First-principles data

r2SCAN+U gives MnSn2F6 (space group P42/m) a computed least direct gap of 3.42 eV.
r2SCAN+U gives Cs2AgNiF6 (space group P4/mmm, #123) a net moment of 0.0 μB per atom.
r2SCAN+U with spin-orbit coupling gives LiFeO2 (space group I-42d, #122) a canting angle of 0.02 ° and a weak moment per magnetic atom of 0.002 μB.
PBEsol gives pyrargyrite (Ag3SbS3) an energy of formation of -0.1 eV per atom. When it is measured, the formation enthalpy is -141 kJ/mol (298 K, EMF).
r2SCAN gives Ru2P (space group Pnma, #62) a net moment of 0.0 μB per atom.
r2SCAN predicts that In2TeSe2 (space group P61, #169) has an electronic permittivity by r2SCAN of 7.44.
r2SCAN+D4 predicts that GeAs (space group P-4, #81) has an energy of formation of 0.0 eV per atom.
HSEsol predicts that cubic perovskite CsHgF3 (space group Pm-3m, #221) has an energy of formation of -2.1 eV per atom.
r2SCAN gives LiAsO3 (space group R3c) a density of 5.07 g/cm³ and a cohesive energy of 4.16 eV/atom. As measured, LiAsO3 (C2/c) has a density of 3.66 g/cm³ (single crystal, pycnometry).
r2SCAN predicts that ZrFeAs (space group P-62m, #189) has a volume of 16 Å³ per atom.
r2SCAN gives Na2BeF4 (space group P-3m1, #164) a density of 2.66 g/cm³, an energy above competing phases of 49 meV/atom and a cohesive energy of 4.55 eV/atom. Measurements on Na2BeF4 (γ (orthorhombic), Pnma) find a density of 2.48 g/cm³.
r2SCAN+U predicts that Co2(PO4)(OH) (space group Cc) has a computed band gap of 3.3 eV.
r2SCAN predicts that CuMnTeO6 (space group C2, #5) has a density of 5.89 g/cm³, an energy above competing phases of 13 meV/atom and a cohesive energy of 4.21 eV/atom.
r2SCANh predicts that Ruddlesden-Popper Ba2PbO4 (space group I4/mmm) has a net moment of 0.0 μB per atom.
the Bethe-Salpeter equation (on r2SCAN's bands) gives Ba2SrCl6 (space group Immm) (gap: G0W0) a binding energy of the lowest singlet exciton by the Bethe-Salpeter equation of 0.995 eV, a height of the first bright exciton above the lowest singlet of 195 meV, a total oscillator strength of the first bright exciton of 0.34 per nm³, a best-polarised oscillator strength of the first bright exciton of 1.0 per nm³ and a height of the lowest singlet exciton above the lowest triplet of 104.4 meV.
r2SCAN predicts that Sc2MnOs (space group Fm-3m, #225) has a largest atomic moment of 3.92 μB, a magnetisation of 0.00 T, a size of the spin polarisation at Fermi level of 0.0 % and a lead of parallel spins over the best other order of -27.3 meV per magnetic atom.
HSE06 predicts that Gd2S3 (space group Pnma) has a volume of 22 Å³ per atom. Experimentally, it has a volume of 22.06 Å³/atom (293 K, diffraction).
PBE0 predicts that SrSiF6 (space group F-43m, #216) has an energy of formation of -3.6 eV per atom.
r2SCAN predicts that MnRhP (space group Pnma, #62) has a largest atomic moment of 3.56 μB, a magnetisation of 0.97 T, a size of the spin polarisation at Fermi level of 20 % and a lead of parallel spins over the best other order of 42.3 meV per magnetic atom. Experiment gives MnRhP (P-62m) a saturation moment per atom of 1 μB (4.2 K, magnetization).
PBE gives CeRh3B2 (space group P6/mmm) a net moment of 0.1 μB per atom. Experimentally, CeRh3B2 (P6/mmm) has a saturation moment per atom of 0.07 μB (magnetization measurement).
r2SCAN+rVV10 gives SiP2 (space group P2, #3) a volume of 18 Å³ per atom. Measurements on SiP2 (Pa-3) find a volume of 15.36 Å³/atom (diffraction).
HSE06 gives Ba2OsH6 (space group Fm-3m, #225) a computed least direct gap of 3.38 eV.
PBE gives YPd3B2 (space group P6/mmm, #191) an energy of formation of -0.4 eV per atom.
r2SCAN gives wurtz-stannite Cu2CdSiSe4 a net moment of 0.0 μB per atom.
r2SCAN predicts that Ni2FeSe2 (space group C2) has a density of 7.04 g/cm³, a cohesive energy of 4.02 eV/atom and a states at Fermi level of 0.457 per eV per atom.
HSE06 predicts that Mg2BeP2 (space group I-42d) has a computed least direct gap of 0.63 eV and a density of 2.50 g/cm³.
r2SCAN gives KPd2Ge2 (space group I4/mmm, #139) a shear modulus of 22 GPa and a Young's modulus of 55 GPa.
r2SCAN gives Lu5Ni2In4 (space group Pbam, #55) an energy of formation of -0.6 eV per atom.
HSE06 predicts that Rb4LiAgO4 (space group C2/m) has a volume of 18 Å³ per atom.
DD-RSH-CAM with spin-orbit coupling predicts that BaBeP2O7 (space group C2) has a computed excess of the least direct gap over the band gap by DD-RSH-CAM of 0.26 eV.
r2SCAN+rVV10 gives KScS2 (space group R-3m, #166) an energy to give off solid S of 3.90 eV per S atom and a mass that the first step gives off as S of 21.6 %.
r2SCAN+rVV10 predicts that K2MgHfSe4 (space group P2/c) has a density of 4.83 g/cm³, an energy above competing phases of -16 meV/atom and a cohesive energy of 4.21 eV/atom.